crystal & symmetry & case & method & remark & result & measured \\
\hline
CaF2-type FeSi2 & - & +3% shear deformation between [110] and [001] & DFT-LDA & - & electronic density of states near the Fermi level (within about 0.2 eV) 0.848 states/eV per atom; average band velocity magnitude at EF 4.104 10⁵ m/s & - \\
HfNiGe2 & Pmn21 & - & DFT (PBEsol) & - & mean atomic volume 15.6 Å^3/atom & - \\
C16H6Cl2N4 & P21/c & - & r2SCAN+D3(BJ) & - & hole effective mass (harmonic mean over directions) 3.232 m0 & - \\
Fe3Co3Ni & I4mm & +2.4% (110) biaxial strain & r2SCAN meta-GGA & doubtful: the average over energy may be far from the value at the Fermi level itself, and can even change the other way & electronic density of states near the Fermi level (within about 0.2 eV) 0.646 states/eV per atom & - \\
NaLiZnSe2 & P3m1 & - & SevenNet-0+D3(BJ) (machine-learned potential) & - & formation energy -1.03 eV/atom & - \\
Na3TaF8 & C2/c & +2% (100) biaxial strain, out-of-plane dimension fixed & GW (G0W0 from PBE) & - & calculated electronic band gap 9.01 eV & - \\
MgPt2Ni & P4/mmm & antiferromagnetic order between adjacent (100) planes & mBEEF & - & net magnetic moment μ 0.00 Bohr magnetons per atom & - \\
ScAlSi2 & P-3m1 & - & HSE06 hybrid DFT & - & mean atomic volume 17.7 Å^3/atom & - \\
CuNb2Sb3 & P-4m2 & - & r2SCAN meta-GGA & - & electronic density of states near the Fermi level (within about 0.2 eV) 0.551 states/eV per atom & - \\
rhombohedral LaGaO3 & R-3c & - & r2SCAN meta-GGA & - & mean atomic volume 11.8 Å^3/atom & volume 11.91 Å³/atom (diffraction) \\
HfTi2Pt & Ama2 & - & OFR2 & doubtful: it includes the strain energy of another functional's geometry & formation energy -0.61 eV/atom & - \\
La4TiPS2 & P2/m & - & HSE06 hybrid DFT & - & electronic density of states near the Fermi level (within about 0.2 eV) 0.461 states/eV per atom; spin polarization around the Fermi energy 7.02 %; largest single-site spin moment (m_max) 2.239 μB & - \\
Pb2SnCdTe4 & R3m & R3m order with 10% unlike pairs & r2SCAN meta-GGA & - & energy relative to the R-3m ordering 0.418 meV/atom & - \\
Ti2V3N5 & P-6m2 & - & mTASK & - & calculated electronic band gap 0.00 eV & - \\
CrMn2AlB4 & Pmmm & - & HSE12s & without LO-TO splitting & highest Γ-point phonon frequency 927 cm^-1 & - \\
MgBi2O6 & P42/mnm & +2% biaxial strain in the (001) plane, other dimensions held & r2SCAN meta-GGA & - & avg. NN distance rNN 2.113 Å; shortest Bi–X distance (X in the first shell) 2.113 Å; longest Bi–neighbour distance in the first coordination sphere 2.149 Å & - \\
Hg5Zn2Se3Te4 & R3m & - & r2SCAN meta-GGA & - & mean atomic volume 30.9 Å^3/atom & - \\
NaYIn2Br6 & R3 & - & HSE06 hybrid DFT & - & calculated direct band gap 4.339 eV & - \\
Y2PbSi & Amm2 & - & optB86b-vdW & - & mean atomic volume 25.1 Å^3/atom & - \\
Nb3SnO6 & P6322 & - & r2SCAN meta-GGA & - & unit cell dimension a 5.091 Å; unit cell dimension c 12.56 Å; crystallographic density Dx 5.812 g/cm3; avg. NN distance rNN 2.138 Å & - \\
WMo2Ni & P4/mmm & - & r2SCAN meta-GGA & - & formation energy 0.17 eV/atom & - \\
PbTe2 & I4/mcm & - & DFT (PBEsol) & - & unit cell dimension a 6.909 Å; unit cell dimension c 8.068 Å; crystallographic density Dx 7.975 g/cm3; avg. NN distance rNN 2.977 Å & - \\
Fe5Co4Mn & P4/mmm & - & DFT (PBEsol) & - & net magnetic moment μ 2.09 Bohr magnetons per atom & - \\
ThTlLiSe3 & Cmcm & - & r2SCAN meta-GGA & - & crystallographic density Dx 6.588 g/cm3; avg. NN distance rNN 2.733 Å; unit cell dimension a 4.323 Å; lattice parameter b 14.11 Å; unit cell dimension c 11.24 Å; average distance from the Li site to its 4 nearest neighbors 2.555 Å & - \\